crystal & space group & system & method & remark & result & experiment \\
\hline
InAlPSb & R3m & +2% biaxial strain in the (0001) plane, other dimensions held & r2SCAN meta-GGA & - & mean distance to the nearest neighbour 2.517 Å; shortest distance from P to its first shell of neighbours 2.372 Å; longest distance from P to its first shell of neighbours 2.644 Å & - \\
B$_{3}$CoNi$_{2}$ & Amm2, No. 38 & biaxial ε$_{∥}$ = +2%, (001) plane & DFT (PBE) & - & lattice constant a 9.143 Å; lattice constant b 2.989 Å; lattice constant c 7.190 Å; density 7.056 g/cm³; mean distance to the nearest neighbour 1.936 Å; shortest distance from Co to its first shell of neighbours 2.081 Å & - \\
TaNbC2 & P-6m2 & - & DFT (PBE) & - & lowest optical phonon at the zone centre (negative if imaginary) 106.5 cm⁻¹ & - \\
In2GaAlN4 & P3m1 & - & RPBE & - & calculated band gap 0.33 eV & - \\
SrH4O3 & Pmc21 & +1.6% biaxial strain in the (100) plane & PBE+D3(BJ) & - & calculated smallest direct gap 4.473 eV & - \\
hcp hafnium metal & P6$_{3}$/mmc, No. 194 & biaxial ε$_{∥}$ = -0.75%, (10$\bar{1}$0) plane & DFT-LDA & - & density of states within about 0.2 eV of the Fermi level 0.812 states/eV per atom; mean Fermi velocity 3.861 10⁵ m/s & - \\
chalcopyrite copper aluminum selenide & I$\bar{4}$2d, No. 122 & - & DFT (PBEsol) & - & density 4.817 g/cm³; mean distance to the nearest neighbour 2.402 Å; lattice constant a 5.569 Å; lattice constant c 11.05 Å; mean distance from the Al site to its 4 nearest neighbours 2.412 Å & density 4.7 g/cm³ (chalcopyrite), a = 5.617, c = 10.92 Å (chalcopyrite, 298 K) \\
infinite-layer CaCuO$_{2}$ & - & - & DFT (PBEsol) & - & elastic Debye temperature 560.8 K & - \\
Ge$_{2}$PbSi & R3m, No. 160 & - & DFT (PBEsol) & - & volume 26.0 Å³ per atom & - \\
GaIn2SbAs2 & I-4m2 & - & DFT (PBE) & - & volume 29.7 Å³ per atom & - \\
simple cubic elemental antimony & - & - & DFT (PBEsol) & - & volume 28.8 Å³ per atom & volume 31.55 Å³/atom (diffraction) \\
Al$_{4}$MoNb & P2, No. 3 & at 10 GPa & DFT (PBEsol) & - & density of states within about 0.4 eV of the Fermi level 0.738 states/eV per atom & - \\
Ga$_{2}$SeTe & P3m1, No. 156 & ordering with P3m1 symmetry, 0% of pairs unlike & PBE+D3(BJ) & - & lattice constant a 3.937 Å; lattice constant c 16.16 Å; density 5.299 g/cm³; mean distance to the nearest neighbour 2.517 Å & - \\
Bi2PbTiO6 & Pmm2 & - & PBE0 & - & calculated smallest direct gap 3.348 eV & - \\
O$_{5}$VW & Amm2, No. 38 & - & DFT (PBEsol) & - & density 6.013 g/cm³; mean distance to the nearest neighbour 1.867 Å; lattice constant a 3.722 Å; lattice constant b 3.749 Å; lattice constant c 12.46 Å; mean distance from the V site to its 6 nearest neighbours 1.934 Å & - \\
HfMo$_{2}$TiW$_{2}$ & Imm2, No. 44 & - & PET-MAD-S 1.6 (machine-learned potential) & - & volume 17.5 Å³ per atom & - \\
GeSiTi$_{2}$ & Pmmm, No. 47 & - & PET-OMAD-S (machine-learned potential) & - & formation energy -0.57 eV per atom & - \\
4H-carborundum & - & (0001) biaxial strain, ε$_{∥}$ = +1.5%, ε$_{⊥}$ = 0 & DFT-LDA & - & energy relative to the unstrained cell 8.376 meV/atom; mean in-plane stress, positive in tension 8.885 GPa & - \\
HfTiNb2Si4 & Pm & - & DFT (PBEsol) & - & density of states within about 0.2 eV of the Fermi level 0.487 states/eV per atom & - \\
TiHf2C2N & I4mm & - & MACE-MPA-0 (machine-learned potential) & without LO-TO splitting & highest zone-center phonon 648 cm⁻¹ & - \\
SnTiS2Se2 & P3m1 & - & rVV10 & without LO-TO splitting & highest zone-center phonon 319 cm⁻¹ & - \\
aluminium nitride (AlN) & - & freestanding sheet & HSE06 hybrid DFT & - & calculated band gap 4.01 eV & - \\
HfO$_{8}$Si$_{2}$Sn & I$\bar{4}$m2, No. 119 & biaxial ε$_{∥}$ = -1%, (001) plane & MACE-MPA-0 (machine-learned potential) & - & volume 10.8 Å³ per atom & - \\
alpha-tungstia & P4/nmm, No. 129 & biaxial ε$_{∥}$ = -4.5%, (110) plane & GW (G₀W₀@PBE) & - & calculated band gap 1.17 eV & unstrained WO3 (phase not stated): band gap 2.6 eV (direct) \\
InGaZnO4 & R3m & - & AM05 & - & electron effective mass 0.19 electron masses & InGaZnO4 (R-3m): electron mass 0.2 m_e (Seebeck coefficient against carrier density) \\
tungsten(IV) telluride (WTe$_{2}$) & - & freestanding sheet & DFT (PBEsol) & - & ionization energy 4.74 eV & - \\
HfO$_{6}$Sr$_{2}$Ti & Amm2, No. 38 & - & MACE-MPA-0+D3(BJ) (machine-learned potential) & - & volume 13.2 Å³ per atom & - \\
CoGa$_{8}$Gd$_{2}$ & P4/mmm, No. 123 & - & PBE+U & - & calculated gap between filled and empty bands at the mesh's k-points, which can be wider than the band gap (0 if under 0.1 eV) 0.00 eV & - \\
Ge$_{2}$S$_{3}$Sn & Cm, No. 8 & - & r2SCAN meta-GGA & - & volume 23.0 Å³ per atom & - \\
B2 CoFe & Pm-3m & +1.6% uniaxial strain along [001] & SevenNet-l3i5 (machine-learned potential) & - & energy relative to the unstrained cell 0.072 meV/atom; uniaxial stress, positive in tension 0.103 GPa & - \\
Cu6SnSb & Pmm2 & +1.5% uniaxial strain along [001] & DFT (PBE) & - & longest distance from Cu to its first shell of neighbours 3.147 Å; mean transverse strain -0.461 % & - \\
Ba$_{3}$MgO$_{12}$Sn$_{4}$ & Pmm2, No. 25 & - & DFT (PBE) & doubtful: the cell isn't fully relaxed & volume 14.9 Å³ per atom & - \\